Simulation summary

vdW-DF-cx gives tetragonal CsO2 (space group I4/mmm, no. 139) a m_spin(O) of 0.33 μB.
revPBE gives spinel ZnSc2S4 an average volume per atom of 21 Å^3/atom.
optB86b-vdW gives cubic LaTi2Al20 (space group Fd-3m, no. 227) a sound velocity, longitudinal of 7.21 km s⁻¹, a transverse sound speed cT of 4.38 km s⁻¹ and a T_Debye of 557 K.
rVV10 predicts that hexagonal NbAu2 (space group P6/mmm, no. 191) has a formation enthalpy of -0.1 eV atom⁻¹.
PBE gives orthorhombic Ag5SbS4 (space group Cmc2_1, no. 36) a formation enthalpy of -0.1 eV atom⁻¹.
RPBE predicts that orthorhombic BiNbO4 (space group Pnna, no. 52) has a lattice parameter a of 5.912 Å, a b lattice parameter of 11.936 Å and a unit cell dimension c of 5.159 Å. Experiment gives BiNbO4 (Pnna) a = 5.683, b = 11.717, c = 4.985 Å (diffraction, on the paper's own axes).
r2SCAN predicts that AlB2-type YSi2 has a formation enthalpy of -0.5 eV atom⁻¹.
r2SCAN+rVV10 predicts that BaTm2CuO5 (space group Pnma) has a lattice parameter a of 11.968 Å, a b lattice parameter of 5.576 Å and a unit cell dimension c of 7.003 Å. As measured, it has a = 12.101, b = 5.628, c = 7.079 Å (diffraction, on the paper's own axes).
B3LYP predicts that α-GeTe (remark: it relaxed far from the starting structure) has a theoretical smallest direct gap of 2.86 eV.
BEEF-vdW, with its ensemble's spread predicts that antifluorite Rb2S has a formation enthalpy of -1.1 eV atom⁻¹. In the lab, it shows a formation enthalpy of -354 kJ/mol (cubic, 298 K).
revTPSS predicts that MnI2 (space group P-3m1) (remark: it relaxed far from the starting structure) has a formation enthalpy of -0.5 eV atom⁻¹. Experimentally, it has a formation enthalpy of -58 kcal/mol (298 K).
r2SCANh gives spinel ZnCo2O4 a highest Γ phonon frequency (with NAC) of 748 cm^-1.
rVV10 gives triclinic NaYbP2S6 (space group P-1, no. 2) a net magnetization of 0.1 μB per atom.
optB86b-vdW gives CrB-type YSi an average volume per atom of 21 Å^3/atom.
MS2 predicts that α-NaFeO2-type KBiSe2 has an average volume per atom of 30 Å^3/atom. Experiment gives it a volume of 30.22 Å³/atom (298 K, diffraction).
revTPSS predicts that orthorhombic YNiGe3 (space group Cmmm, no. 65) has a lattice parameter a of 4.051 Å, a b lattice parameter of 21.477 Å and a unit cell dimension c of 4.036 Å. In the lab, YNiGe3 (Cmmm) shows a = 4.054, b = 21.52, c = 4.062 Å (orthorhombic SmNiGe3-type, 300 K, Cmmm setting, powder x-ray diffraction with Si reference, on the paper's own axes).